Computed values

We ran DFT-r2SCAN on KSn2Cl5 in I4/mcm, No. 140 (external pressure of 1 GPa) and found that its volume is 26.7 Å³/atom.
We ran DFT-PBE on ordered TiSi0.625Ge0.375 in C2/m, No. 12 (under biaxial strain of -1% in the (100) plane) and found that its volume is 15.2 Å³/atom.
We ran PET-MAD-S 1.6 (machine-learned potential) on Co2SbAsS2 in P21, No. 4 (under biaxial strain of -1.6% in the (001) plane) and found that its volume is 15.2 Å³/atom.
When Sn2Si3CGe4 in R3m, No. 160 is calculated with vdW-DF, the volume is 24.2 Å³/atom.
When Ta2TiMoS8 in Pmm2, No. 25 (under biaxial strain of -0.5% in the (010) plane) is calculated with r2SCAN+D3(BJ), the volume is 18.9 Å³/atom.
We ran DFT (LDA) on InBNP in P3m1, No. 156 and found that its volume is 13.2 Å³/atom.
We ran PET-OMat-S (machine-learned potential) on AuSbTe2 in P3m1, No. 156 and found that its volume is 36.8 Å³/atom.
Experimentally, unstrained MnTe (P63/mmc) has a volume of 24.89 Å³/atom (diffraction). When α-MnTe in P63/mmc, No. 194 (under biaxial strain of -2% in the (0001) plane) is calculated with SevenNet-l3i5 (machine-learned potential) (remark: doubtful: it relaxed to a cell whose proportions differ from the given one's by over 8%), the volume is 22.5 Å³/atom.
We ran DFT-PBEsol on CoCu3Al5 in P2/m, No. 10 (external pressure of 4 GPa) and found that its volume is 14.6 Å³/atom.
We ran r2SCAN+rVV10 on SnZnO2 in P4mm, No. 99 (external pressure of 1.5 GPa) and found that its volume is 15.8 Å³/atom.
Measurements on unstrained ScAl3C3 (P63/mmc) find a volume of 11.68 Å³/atom (diffraction). We ran BLYP on ScAl3C3 in P63/mmc, No. 194 (under biaxial strain of +2.25% in the (0001) plane) and found that its volume is 12.6 Å³/atom.
We ran PET-OMat-S (machine-learned potential) on CeAlSn in I41md, No. 109 (under biaxial strain of -0.8% in the (001) plane) and found that its volume is 25.7 Å³/atom.